F6NbZr (Fm-3m), fixed TiNbF6 cell by DFT (r2SCAN) (remark: without LO-TO splitting) => highest phonon wavenumber at q = 0 (without LO–TO splitting) 651 cm^-1
Ge2Ir (Fm-3m) by r2SCAN+rVV10 => density of states N(E) averaged over approximately EF ± 0.2 eV 0.397 states/eV per atom, directionally averaged bare plasma frequency 6.431 eV, mean ρ0 × λ over crystal directions 10.69 10⁻¹⁶ Ω m²
HNaSZn (R-3m) by DFT (r2SCAN) => ΔEf -0.78 eV/atom
CuRh2Zn3 (Cmmm), fixed Rh2AgZn3 cell by DFT (PBEsol) => lowest q = 0 optical phonon frequency ν_opt (minus sign if imaginary) 61.59 cm^-1
CdMgSb4Sn2 (I-4) by DFT-LDA => cell volume per atom 33.4 Å^3/atom
Ac2CdO4 (I4/mmm) by hybrid DFT (HSE06) => computed bandgap 1.98 eV
N2YZr (C2/m) by DFT (r2SCAN) => computed bandgap 0.00 eV
InMg2Rh4Zr (P4/mmm) by WC (remark: doubtful: it includes the strain energy of another functional's geometry) => ΔEf -0.68 eV/atom
RbLuS2 (P63/mmc), on the lattice of RbScS2 by hybrid DFT (HSE06) => computed bandgap 3.06 eV [experimental value: RbLuS2 (R-3m): band gap 4.0 eV (doped, band edge in photoluminescence excitation)]
SnBr2 (C2/m), on the lattice of SnCl2 by GW (G0W0 from r2SCAN) => computed bandgap 2.19 eV [experimental value: unstrained SnBr2 (Pnma): band gap 3.4 eV (powder, 300 K, diffuse reflectance)]
InOSe2Y (P4/nmm) by DFT (r2SCAN) => elastic stiffness constant C33 122.4 GPa, elastic stiffness constant C44 23.09 GPa, polycrystalline Poisson's ratio ν (Hill average) 0.303, polycrystalline longitudinal sound velocity 4.584 km s⁻¹, transverse elastic wave velocity in the polycrystal 2.438 km s⁻¹, elastic Debye temperature θD 292.9 K
HfPd2 (Fmmm) by HISS => computed bandgap 0.00 eV